| Crystal | Space group | Case | Functional | Remark | Result | measured |
|---|---|---|---|---|---|---|
| α-MnTe | - | - | DFT-r2SCAN | - | incompressibility 54 GPa | bulk modulus = 54 GPa |
| monoclinic BiNb3O9 | P2_1, monoclinic | ISPIN = 1 | DFT-r2SCAN | - | E_form -2.61 eV per atom | - |
| hexagonal Ba3Th3MoSb2 | P-62m, hexagonal | (10-10) facet | DFT-PBEsol | - | surface energy γ 0.61 J/m^2 | - |
| rhombohedral GaCr(BO3)2 | R-3, rhombohedral | - | DFT-HSE06 | - | computed Eg^dir 5.11 eV | - |
| rhombohedral CsCo3Ge4 | R-3m, rhombohedral | - | r²SCAN+rVV10 | - | net magnetization 0.00 μB/atom | - |
| monoclinic CuInMo2O8 | C2/m, monoclinic | - | DFT-HSE06 | - | computed E_gap 2.54 eV | - |
| columbite NiNb2O6 | - | - | r²SCAN+U+rVV10 | the magnetic order is undecided | net magnetization 0.22 μB/atom | - |
| hexagonal ZrNb2N4 | P6_3/mmc, hexagonal | (0001) facet | DFT-r2SCAN | - | surface energy γ 1.28 J/m^2 | - |
| monoclinic Bi2O3 | C2, monoclinic | (10-1) facet, slab: large | the study of adsorption in HSE06 (starting from r²SCAN's structures) | - | ΔE_ads(OH) at the HSE06 level 1.87 eV | - |
| triclinic Sr3Ge7Si5O27 | P1, triclinic | - | an optimally tuned hybrid with spin-orbit coupling | - | computed E_gap 6.99 eV | - |
| cubic SrAl2O4 | Fd-3m, cubic | - | DFT-r2SCAN | - | average volume per atom 11.6 Å³ per atom | SrAl2O4 (P21): volume = 13.71 Å³/atom (diffraction) |
| tetragonal FrCdAs | P4/nmm, tetragonal | elements: metals | r²SCAN+rVV10 | - | lowest energy change on exchanging the positions of two dissimilar atoms 2.87 eV | - |
| rhombohedral BiSc3(BO3)4 | R32, rhombohedral | (11-23) facet | DFT-r2SCAN | - | surface energy γ 1.06 J/m^2 | - |
| MnFe3Si2 | P-3m1 | - | DFT-r2SCAN | - | E_form -0.23 eV per atom | - |
| tetragonal ordered CdSn0.5Ge0.5P2 | I-4, tetragonal | - | DFT-r2SCAN | - | average volume per atom 24.0 Å³ per atom | - |
| tetragonal MnPt12Sn3 | P4/mmm, tetragonal | Va_Sn⁰ | DFT-r2SCAN | - | net moment change per monovacancy (ΔM_vac) -0.10 μB | - |
| hexacelsian (BaAl2Si2O8) | P-3, trigonal | - | DFT-r2SCAN | - | self-trapping energy EST of a hole 1.30 eV; depth of the hole polaron level 3.00 eV | - |
| monoclinic Ca2AgCd3As4 | Pm, monoclinic | - | DFT-r2SCAN | - | incompressibility 56 GPa | - |
| PrAlO3 | I4/mcm | - | DFT-r2SCAN | - | ρ_calc 6.68 g/cc; formation energy ΔEcp relative to the most competing phases -96 meV per atom | - |
| orthorhombic ordered BeGe0.5Si0.5N2 | Pmc2_1, orthorhombic | - | DFT-r2SCAN | - | ρ_calc 4.14 g/cc; formation energy ΔEcp relative to the most competing phases 3 meV per atom; cohesive energy per atom 5.47 eV per atom | - |
| wurtz-kesterite Ag2ZnSiS4 | - | (110) facet | DFT-r2SCAN | - | surface energy γ 0.33 J/m^2 | - |
| triclinic InSe3 | P1, triclinic | - | r²SCAN+rVV10 | - | incompressibility 20 GPa | - |
| 2H-WS2 | - | (0001) facet | r²SCAN+D4 | - | surface energy γ 0.17 J/m^2 | - |
| tetragonal Ta6RhSe2 | I4/mmm, tetragonal | (001) facet | r²SCAN+rVV10 | - | surface energy γ 0.25 J/m^2 | - |